Calculated properties

When He2NiO2 (space group R-3m) is calculated with r2SCAN+rVV10, the calculated band gap is 1.44 eV.
When Fe2O(PO4) (space group I41md) is calculated with DFT (r2SCAN), the calculated band gap is 0.34 eV.
When Na4Cu6O5 (space group P-62c) is calculated with DD-r2SCANH with spin-orbit coupling, the calculated band gap is 2.50 eV.
We ran HSE06 with spin-orbit coupling on AgLiNaSb (space group F-43m) and found that its calculated band gap is 0.35 eV.
We ran r2SCAN+rVV10 on NiRb2P2 (space group Cmcm) and found that its calculated band gap is 0.00 eV.
We ran hybrid DFT (HSE06) on CdRbAs (space group Pnma) and found that its calculated band gap is 0.33 eV.
When MoS2 (space group P63/mmc) is calculated with DFT (PBE), the calculated band gap is 1.48 eV.
We ran DFT (r2SCAN) on Cd2La (space group P6/mmm) and found that its calculated band gap is 0.00 eV.
When wolframite-type TaGaO4 is calculated with DD-r2SCANH with spin-orbit coupling, the calculated band gap is 6.01 eV. In the lab, it shows a band gap of 4.61 eV (powder, diffuse reflectance).
When TiRbF5 (space group Imma) is calculated with r2SCAN+U, the calculated band gap is 5.26 eV.
We ran hybrid DFT (HSE06) on TeO2 (space group P3121) and found that its calculated band gap is 3.73 eV. In the lab, TeO2 (P41212) shows an optical gap of 3.5 eV.
When Ni2Co5P (space group Cmcm) is calculated with DFT (r2SCAN), the calculated band gap is 0.00 eV.
We ran DFT (r2SCAN) on AlBePd2 (space group Fm-3m) and found that its calculated band gap is 0.00 eV.
We ran hybrid DFT (HSE06) on Lu3TeS2Br3 (space group P21/m) and found that its calculated band gap is 2.23 eV.
We ran DFT (r2SCAN) on PtOsAs4 (space group P21/c) (NM calculation) and found that its calculated band gap is 0.00 eV.
We ran r2SCAN+U on Cr4Mn3LaO12 (space group P1) and found that its calculated band gap is 0.90 eV.